With DFT (PBEsol), we obtain for trigonal intermetallic CoAu$_4$Cu$_3$ in P3m1 a volume of 14 Å³/atom.
Calculations on tetragonal yttrium hafnium niobium oxide (YHf$_2$NbO$_8$) in I$\bar{4}$m2 with r2SCAN meta-GGA yield a computed smallest direct gap of 3.099 eV.
With DFT-LDA, we obtain for tetragonal AlAsInSb in P4/mmm a volume of 22 Å³/atom.
Calculations on CB4Cl6O in R3m (at 1 GPa) with HSE06+D3 yield a change in volume of -10.62 %.
With DFT (PBEsol), we obtain for orthorhombic intermetallic PtCo$_2$PdNi$_4$ in Pmmm (-0.5% strain applied along the [100] axis) a magnetic moment of 0.9 μB/atom.
With r2SCAN+rVV10, we obtain for hexagonal nickel tungsten antimonide (NiWSb$_2$) in P6$_3$/mmc a formation energy of 0.2 eV/atom.
Calculations on Cd3Zn3SSe5 in P3m1 with HSE06 hybrid DFT yield a computed band gap of 1.7 eV.
With HSE06 hybrid DFT, we obtain for cubic intermetallic NbRh$_2$ in Fd$\bar{3}$m (fixed NbCo$_2$ cell) a Poisson's ratio (Hill average) of 0.352, a longitudinal speed of sound in a polycrystal of 8.269 km/s, a transverse speed of sound in a polycrystal of 3.950 km/s and an elastic Debye temperature of 573.4 K.
Calculations on cubic lithium zirconium cobalt silicide (LiZrCoSi) in F$\bar{4}$3m with LDA (VWN) yield a computed smallest direct gap of 1.710 eV.
Calculations on orthorhombic NbC (niobium carbide) in Immm (fixed NbB cell) with rev-vdW-DF2 yield a density of states within about 0.4 eV of the Fermi level of 0.402 states/eV per atom.
Calculations on tetragonal AsBi$_2$ClSe in I$\bar{4}$m2 with r2SCAN meta-GGA yield a volume of 28 Å³/atom.
Calculations on orthorhombic MgS$_3$Se$_2$Zn$_4$ in Imm2 with r2SCAN meta-GGA yield a shear modulus (Hill average) of 29.23 GPa, a Young's modulus (Hill average) of 76.82 GPa, a Poisson's ratio (Hill average) of 0.314, a longitudinal speed of sound in a polycrystal of 5.074 km/s and a transverse speed of sound in a polycrystal of 2.642 km/s.
With r2SCAN meta-GGA, we obtain for orthorhombic intermetallic Ba$_2$CaAu in Pmmn a volume of 45 Å³/atom.
With HSE06 hybrid DFT, we obtain for orthorhombic intermetallic Rh$_2$NiCuAl$_4$ in Amm2 a volume of 13 Å³/atom.
Calculations on rhombohedral intermetallic AlGa in R$\bar{3}$m (-1.5% (0001) biaxial strain, out-of-plane dimension fixed) with r2SCAN meta-GGA yield a density of states within about 0.2 eV of the Fermi level of 0.364 states/eV per atom, a mean Fermi velocity of 15.03 10⁵ m/s, an energy relative to the unstrained cell of 4.225 meV/atom and a mean in-plane stress, positive in tension of -2.830 GPa.
Calculations on triclinic magnesium iron cobalt carbide (Mg$_6$FeCoC$_8$) in P$\bar{1}$ with BEEF-vdW yield a magnetic moment of 0.1 μB/atom.
Calculations on monoclinic lead mercury sulfide (Pb$_5$HgS$_6$) in C2/m ((001) biaxial strain, ε = -1.6%) with DFT (PBEsol) yield an energy relative to the unstrained cell of 3.078 meV/atom and a mean in-plane stress, positive in tension of -1.190 GPa.
With MACE-MPA-0 (machine-learned potential), we obtain for orthorhombic intermetallic BaMg$_5$Au$_2$ in Immm a formation energy of -0.4 eV/atom.
With r2SCAN meta-GGA, we obtain for rhombohedral cadmium zinc oxide (Cd$_4$ZnO$_5$) in R3m (pressurized to 2 GPa) a lattice constant a of 3.477 Å, a lattice constant c of 43.70 Å, a density of 6.479 g/cm³, a mean distance to the nearest neighbour of 2.116 Å, a shortest distance from Cd to its first shell of neighbours of 2.173 Å and a longest distance from Cd to its first shell of neighbours of 2.196 Å.
With r2SCAN meta-GGA, we obtain for triclinic zirconium vanadium tantalum silicide (Zr$_3$VTa$_6$Si$_8$) in P1 (remark: doubtful) a volume of 16 Å³/atom.
With r2SCAN meta-GGA, we obtain for tetragonal lanthanum lutetium aluminum oxide (LaLuAl$_2$O$_6$) in P4/mmm a volume of 10 Å³/atom.
Calculations on Ag2SnCl6 in R-3 with r2SCAN+D3(BJ) yield a volume of 24 Å³/atom.
With HSE06 hybrid DFT, we obtain for monoclinic lanthanum yttrium indium sulfide (La$_2$YIn$_3$S$_6$) in C2/m ((010) biaxial strain, ε = +0.75%) a longest distance from S to its first shell of neighbours of 3.364 Å and a strain normal to the (010) plane of -0.487 %.
Calculations on orthorhombic intermetallic Ti$_3$MoAl$_2$ in Cmmm with OFR2 yield a density of states within about 0.4 eV of the Fermi level of 0.614 states/eV per atom.
Calculations on tetragonal tungsten aluminum germanide (WAlGe) in I4mm with DFT (PBEsol) yield a formation energy of -0.1 eV/atom.
With HSE06 hybrid DFT, we obtain for trigonal Mg$_4$S$_7$SeZn$_4$ in P3m1 ((10$\bar{1}$0) biaxial strain, ε = +1.5%) a computed band gap of 2.9 eV.
With r2SCAN+D3(BJ)-ATM, we obtain for cubic calcium indium oxide (Ca$_6$In$_2$O) in Fm$\bar{3}$m ((110) biaxial strain, ε = +1%) a volume of 27 Å³/atom.
Calculations on tetragonal intermetallic Ti$_3$Ru$_2$Fe in P4/mmm (pressurized to 3 GPa) with r2SCAN meta-GGA yield a lattice constant a of 3.020 Å, a lattice constant c of 9.040 Å, a density of 8.089 g/cm³, a mean distance to the nearest neighbour of 2.605 Å, a shortest distance from Ru to its first shell of neighbours of 2.628 Å and a longest distance from Ru to its first shell of neighbours of 2.633 Å.
With HSE06 hybrid DFT, we obtain for R-niobium pentoxide ((010) biaxial strain, ε = +2%) a longest distance from O to its first shell of neighbours of 2.238 Å and a strain normal to the (010) plane of -1.303 %.
Calculations on Li3Hg2In3Se8 in P-4 with DFT (PBEsol) yield a volume of 27 Å³/atom.
With DFT (PBEsol), we obtain for trigonal strontium zinc hydride (Sr$_2$ZnH$_6$) in P$\bar{3}$m1 a volume of 11 Å³/atom.
With r2SCAN meta-GGA, we obtain for 15R-zinc sulfide in R3m ((0001) biaxial strain, ε = +1.5%) a volume of 20 Å³/atom. As measured, unstrained ZnS (15-layer polytype, R3m) has a volume of 19.85 Å³/atom (diffraction).